With WC, we obtain for tetragonal WCrO<sub>6</sub> [No. 123] (-1% isotropic strain within the (001) plane) a magnetic moment of 0.02 Bohr magnetons per atom.
With DFT-r2SCAN, we obtain for tetragonal HfCrN<sub>2</sub> [No. 123] a magnetic moment of 0.77 Bohr magnetons per atom.
Calculations on monoclinic FeNi<sub>2</sub>P<sub>2</sub>O<sub>8</sub> [No. 14] with PBE+U yield a magnetic moment of 0.00 Bohr magnetons per atom.
Calculations on ZrVSe2Te2 [Pm] with DFT (LDA) yield a magnetic moment of 0.21 Bohr magnetons per atom.
Calculations on monoclinic Fe<sub>4</sub>CoPt<sub>2</sub>Ni [No. 8] (-2.25% isotropic strain within the (001) plane) with DFT-r2SCAN yield a magnetic moment of 1.84 Bohr magnetons per atom.
With DFT-r2SCAN, we obtain for trigonal Fe<sub>5</sub>Pd [No. 164] (remark: not the ground state) a magnetic moment of 2.38 Bohr magnetons per atom.
Calculations on cubic Rb<sub>2</sub>MoHgF<sub>6</sub> [No. 225] with DFT-PBEsol yield a magnetic moment of 0.20 Bohr magnetons per atom.
Calculations on orthorhombic Gd<sub>2</sub>TiO<sub>2</sub>S<sub>3</sub> [No. 55] with PBE+U yield a magnetic moment of 0.00 Bohr magnetons per atom.
With HSE06+D3(BJ)-ATM, we obtain for orthorhombic TiVO<sub>4</sub> [No. 44] a magnetic moment of 0.17 Bohr magnetons per atom.
With DFT-PBEsol, we obtain for tetragonal TiCrN<sub>2</sub> [No. 123] (-1.2% isotropic strain within the (110) plane) a magnetic moment of 0.59 Bohr magnetons per atom.
With PW91, we obtain for tetragonal Mn<sub>2</sub>FeCo [No. 99] (-1.5% isotropic strain within the (110) plane) a magnetic moment of 1.69 Bohr magnetons per atom.
With DFT-PBEsol, we obtain for L10 NiPt a magnetic moment of 0.53 Bohr magnetons per atom. Experimentally, Ni0.5Pt0.5 (alloy, Fm-3m) has a saturation moment per atom of 0.22 μB (average moment per atom).
With SCAN, we obtain for SrMnSi2 [I4/mmm] a magnetic moment of 0.64 Bohr magnetons per atom.
Calculations on FeWS3Se [#156] with DFT-r2SCAN yield a magnetic moment of 0.32 Bohr magnetons per atom.
With B3LYP, we obtain for orthorhombic Cd<sub>3</sub>MnTe<sub>4</sub> [No. 25] a magnetic moment of 0.00 Bohr magnetons per atom.
With DFT-PBEsol, we obtain for HfWCoSi2 [I-4m2] (+1.5% biaxial strain in the (001) plane) a magnetic moment of 0.15 Bohr magnetons per atom.
With DFT-r2SCAN, we obtain for tetragonal HfVO<sub>4</sub> [No. 119] (using the TiVO<sub>4</sub> cell parameters) a magnetic moment of 0.17 Bohr magnetons per atom.
With PBE+U, we obtain for tetragonal Sr<sub>2</sub>FeGe<sub>2</sub>O<sub>7</sub> [No. 113] a magnetic moment of 0.00 Bohr magnetons per atom.
Calculations on hexagonal Y<sub>3</sub>Ni<sub>13</sub>B<sub>2</sub> [No. 191] with TPSS yield a magnetic moment of 0.07 Bohr magnetons per atom. Measurements on Y3Ni13B2 (phase not stated) find a saturation moment per atom of 0.0139 μB (5 K, in 5 T, weak ferromagnetism).
Calculations on cubic CoHfF<sub>6</sub> [No. 225] with r²SCAN+rVV10 yield a magnetic moment of 0.38 Bohr magnetons per atom.
With AM05, we obtain for tetragonal SrFe<sub>2</sub>PbO<sub>6</sub> [No. 123] a magnetic moment of 0.73 Bohr magnetons per atom.
Calculations on monoclinic Ti<sub>2</sub>NbVO<sub>8</sub> [No. 12] (pressure: 1.5 GPa) with DFT-PBE yield a magnetic moment of 0.17 Bohr magnetons per atom.
With DFT-r2SCAN, we obtain for monoclinic Fe<sub>3</sub>Pt<sub>3</sub>PdNi<sub>5</sub> [No. 6] (+1.5% axial strain along [100] at fixed cross-section) a magnetic moment of 1.29 Bohr magnetons per atom.
Calculations on tetragonal RbMnTe<sub>2</sub> [No. 119] (+1.5% isotropic strain within the (001) plane) with DFT-PBEsol yield a magnetic moment of 1.00 Bohr magnetons per atom.
With DFT-PBE, we obtain for tetragonal Y<sub>2</sub>VB<sub>2</sub> [No. 136] a magnetic moment of 0.00 Bohr magnetons per atom.
With DFT-r2SCAN, we obtain for bcc Fe [Im-3m] a magnetic moment of 2.62 Bohr magnetons per atom. Experimentally, it has a saturation moment per atom of 2.22 μB (from saturation magnetisation).
Calculations on tetragonal MnAgAl<sub>2</sub> [No. 123] with DFT-r2SCAN yield a magnetic moment of 0.67 Bohr magnetons per atom.
Calculations on monoclinic Li<sub>4</sub>Co<sub>3</sub>Sn<sub>5</sub>O<sub>16</sub> [No. 8] with PBE+U yield a magnetic moment of 0.11 Bohr magnetons per atom.
With PBE+U, we obtain for orthorhombic AgMnTlO<sub>3</sub> [No. 62] a magnetic moment of 0.50 Bohr magnetons per atom.
Calculations on tetragonal barium iron niobate [No. 123] with DFT (LDA) (remark: not the ground state) yield a magnetic moment of 0.37 Bohr magnetons per atom.
Calculations on tetragonal K<sub>3</sub>MnF<sub>5</sub> [No. 127] with PBE+U yield a magnetic moment of 0.56 Bohr magnetons per atom.
With PBE+U, we obtain for rhombohedral lanthanum chromite a magnetic moment of 0.00 Bohr magnetons per atom.